1. BaSrTiTe4 [P21/m]: r²SCAN average electron effective mass 1.44 m_e
2. Pt2CdCu [P4/mmm]: MACE-MPA-0 (machine-learned potential) min. optical phonon freq. at Γ (imag. as negative) 75.49 cm^-1
3. ferroelectric sodium nitrite, under an applied pressure of 5 GPa: GGA-PBEsol (remark: without LO-TO splitting) highest-frequency Γ mode without LO–TO splitting 1365 cm^-1 [experiment: NaNO2 (ferroelectric, Imm2) at ambient pressure: highest zone-centre phonon = 1320 cm⁻¹ (298 K, A1 internal mode nu1, only TO modes listed)]
4. ThCdNAs [R-3m]: HSE (remark: doubtful: it includes the strain energy of another functional's geometry) E<sub>f</sub> -1.15 eV atom⁻¹
5. SrLi<sub>2</sub>SiSSe<sub>3</sub> [Cm]: MACE-MPA-0 (machine-learned potential) E<sub>f</sub> -1.25 eV atom⁻¹
6. NiPt5Co2 [I4/mmm]: PBEsol+DMFT largest long-lived d-shell local moment in the paramagnetic state 1.650 μ_B, maximum instantaneous local moment of a d shell 1.937 μ_B, quasiparticle mass renormalisation 3.297
7. Pb<sub>3</sub>MgGeTe<sub>5</sub> [R3m]: HSE (remark: doubtful) average electron effective mass 0.15 m_e
8. In<sub>4</sub>P<sub>3</sub>N [P-43m]: HSE (remark: doubtful: it includes the strain energy of another functional's geometry) InP–InN mixing energy (F-43m endmembers as reference) 109.7 meV atom⁻¹
9. Mg<sub>3</sub>Sb<sub>2</sub> (trimagnesium diantimonide) [P-3m1], uniaxially strained by +0.5% along [0001]: r²SCAN computed energy gap 0.59 eV [experiment: unstrained Mg3Sb2 (P-3m1): band gap = 0.82 eV (0 K)]
10. Ag2HgSiSSe3 [Cm]: HSE (remark: without LO-TO splitting) highest-frequency Γ mode without LO–TO splitting 488 cm^-1
11. Hf2TaNbGe2 [Immm], +3% shear strain between [001] and [010]: HSE computed energy gap 0.00 eV
12. La2RhPd [P4/mmm]: LDA average volume per atom 22.1 Å³ per atom
13. GaGe2Sb [I-42d]: HSE (remark: doubtful: it includes the strain energy of another functional's geometry) E<sub>f</sub> -0.01 eV atom⁻¹
14. ScAlN2 [R-3m]: PBE0 computed minimum direct band gap 3.395 eV
15. Zn<sub>6</sub>S<sub>2</sub>TeSe<sub>3</sub> [P1]: GGA-PBEsol (remark: without LO-TO splitting) highest-frequency Γ mode without LO–TO splitting 311 cm^-1
16. La<sub>2</sub>AsS [P4/mmm]: SevenNet-0 (machine-learned potential) elastic stiffness constant C<sub>44</sub> 17.13 GPa, VRH Poisson's ratio 0.333, longitudinal wave velocity of the polycrystalline aggregate 4.359 km/s, transverse wave speed c<sub>T</sub> in a polycrystalline solid 2.183 km/s, elastic Debye temperature θ<sub>D</sub> 241.9 K
17. KNa<sub>2</sub>BiBr<sub>6</sub> [R3], +1.6% biaxial strain parallel to (0001): HISS (remark: without LO-TO splitting) highest-frequency Γ mode without LO–TO splitting 165 cm^-1
18. NiAs-type baria [P6<sub>3</sub>/mmc]: PBEsol+D3(BJ)+SOC (remark: without LO-TO splitting) highest-frequency Γ mode without LO–TO splitting 442 cm^-1 [experiment: BaO (Fm-3m): highest zone-centre phonon = 146 cm⁻¹ (infrared TO mode)]
19. LiPtF6 [R-3]: r²SCAN D<sub>calc</sub> 5.348 g/cm^3, avg. NN distance r<sub>NN</sub> 1.989 angstrom, c 6.868 angstrom [experiment: a = 5.027, c = 13.656 Å (299 K, synchrotron powder XRD)]
20. TaNbMo8 [P-1]: r2SCAN+SOC computed energy gap 0.00 eV
21. YNbSe<sub>4</sub> [C2/c]: PET-MAD-S 1.6 (machine-learned potential) average volume per atom 24.9 Å³ per atom
22. MgRh2O6 [P-31m]: HSE elastic stiffness constant C<sub>33</sub> 150.1 GPa, elastic stiffness constant C<sub>44</sub> 78.86 GPa, VRH Poisson's ratio 0.287, longitudinal wave velocity of the polycrystalline aggregate 6.313 km/s, transverse wave speed c<sub>T</sub> in a polycrystalline solid 3.448 km/s, elastic Debye temperature θ<sub>D</sub> 523.1 K
23. VNi [P4/mmm]: r²SCAN min. optical phonon freq. at Γ (imag. as negative) 206.6 cm^-1
24. Rb<sub>2</sub>CaThO<sub>4</sub> [P2/m]: GGA-PBEsol average volume per atom 18.1 Å³ per atom